Q: What does PBE give for L10 PtZn?
A: The theoretical density is 14.79 g/cm^3, the average nearest-neighbour interatomic distance is 2.694 Å, the unit-cell edge length a is 2.877 Å, the cell parameter along the c axis is 3.533 Å and the mean Pt-site bond distance (CN = 12) is 2.755 Å.
Experiment gives it a = 2.864, c = 3.51 Å (diffraction).

Task: estimate the PBE result for NaZnSn in P63/mmc, no. 194.
Answer: theoretical density 4.940 g/cm^3, average nearest-neighbour interatomic distance 2.919 Å, unit-cell edge length a 4.752 Å, cell parameter along the c axis 7.118 Å and mean Zn-site bond distance (CN = 3) 2.744 Å

Q: What does LDA give for Nb3Co3GeSi2 in P-6?
A: The theoretical density is 8.268 g/cm^3, the average nearest-neighbour interatomic distance is 2.415 Å, the unit-cell edge length a is 6.130 Å, the cell parameter along the c axis is 3.606 Å and the mean Nb-site bond distance (CN = 15) is 2.840 Å.

Task: estimate the PBEsol result for RuBiFe2O6 in R3, no. 146 (remark: doubtful).
Answer: theoretical density 7.615 g/cm^3, average nearest-neighbour interatomic distance 1.978 Å, unit-cell edge length a 5.284 Å, cell parameter along the c axis 14.01 Å and mean Ru-site bond distance (CN = 6) 2.019 Å

Task: estimate the PBEsol result for HfSiO4 in P21.
Answer: theoretical density 7.628 g/cm^3, average nearest-neighbour interatomic distance 1.786 Å, unit-cell edge length a 4.996 Å, lattice constant b 4.761 Å, cell parameter along the c axis 4.996 Å and conventional unit-cell parameter β 97.54 degrees
When HfSiO4 (tetragonal, I41/amd) is measured, the density is 7 g/cm³ (298 K).

Q: What does PBEsol give for CoPd3GeSi3 in Pm, no. 6?
A: The theoretical density is 7.909 g/cm^3, the average nearest-neighbour interatomic distance is 2.369 Å, the unit-cell edge length a is 5.497 Å, the lattice constant b is 3.365 Å, the cell parameter along the c axis is 6.073 Å and the conventional unit-cell parameter β is 90.13 degrees.

Q: What does PBE give for tetragonal Ruddlesden-Popper Sr3Hf2O7 in I4/mmm, no. 139?
A: The theoretical density is 6.759 g/cm^3, the average nearest-neighbour interatomic distance is 2.200 Å, the unit-cell edge length a is 4.136 Å, the cell parameter along the c axis is 21.02 Å and the mean Hf-site bond distance (CN = 6) is 2.075 Å.

Task: estimate the rev-vdW-DF2 result for AlIn5N6 in Amm2, no. 38 (at 1 GPa).
Answer: theoretical density 6.192 g/cm^3, average nearest-neighbour interatomic distance 2.020 Å and mean In-site bond distance (CN = 3) 2.080 Å

Q: What does PBE give for copper(I) telluride (Cu2Te) in Imm2, no. 44?
A: The theoretical density is 6.544 g/cm^3, the average nearest-neighbour interatomic distance is 2.525 Å, the unit-cell edge length a is 4.327 Å, the lattice constant b is 6.670 Å, the cell parameter along the c axis is 4.478 Å and the minimum Cu–neighbor distance d_min is 2.522 Å.
Experiment gives Cu2Te (hexagonal, P6/mmm) a density of 7.41 g/cm³ (calculated (X-ray) density).

Q: What does r2SCAN give for B4N3Sb in Cm, no. 8?
A: The theoretical density is 3.941 g/cm^3, the average nearest-neighbour interatomic distance is 1.574 Å, the unit-cell edge length a is 9.403 Å, the lattice constant b is 2.624 Å, the cell parameter along the c axis is 7.588 Å and the conventional unit-cell parameter β is 111.3 degrees.

Task: estimate the r2SCAN result for Sr2NbSnO6 in P4/mmm, no. 123.
Answer: theoretical density 5.982 g/cm^3, average nearest-neighbour interatomic distance 2.197 Å, unit-cell edge length a 5.751 Å, cell parameter along the c axis 4.052 Å and mean Nb-site bond distance (CN = 6) 2.030 Å

Task: estimate the PBE result for Pb2TiSnO6 in Pmm2, no. 25.
Answer: theoretical density 8.182 g/cm^3, average nearest-neighbour interatomic distance 2.063 Å, unit-cell edge length a 4.029 Å, lattice constant b 7.997 Å, cell parameter along the c axis 4.265 Å and mean Pb-site bond distance (CN = 12) 2.929 Å

Q: What does PBEsol give for ZnHgSeTe in P3m1?
A: The theoretical density is 6.928 g/cm^3, the average nearest-neighbour interatomic distance is 2.544 Å, the unit-cell edge length a is 4.304 Å, the cell parameter along the c axis is 7.059 Å and the mean Zn-site bond distance (CN = 4) is 2.583 Å.

Task: estimate the PBE result for TiSnO4 in Cmmm, no. 65.
Answer: theoretical density 5.503 g/cm^3, average nearest-neighbour interatomic distance 2.001 Å, unit-cell edge length a 6.695 Å, lattice constant b 6.719 Å, cell parameter along the c axis 3.093 Å and mean Ti-site bond distance (CN = 6) 1.989 Å

Task: estimate the rev-vdW-DF2 result for AlB3N2Sb2 in Pmm2, no. 25.
Answer: theoretical density 4.568 g/cm^3, average nearest-neighbour interatomic distance 1.698 Å, unit-cell edge length a 3.412 Å, lattice constant b 6.006 Å, cell parameter along the c axis 5.870 Å and first-shell ⟨d⟩ at the Sb site 2.212 Å

Task: estimate the PBE result for BaNi2GeIn in I4mm, no. 107.
Answer: theoretical density 6.581 g/cm^3, average nearest-neighbour interatomic distance 2.618 Å, unit-cell edge length a 4.426 Å, cell parameter along the c axis 11.39 Å and mean In-site bond distance (CN = 4) 2.573 Å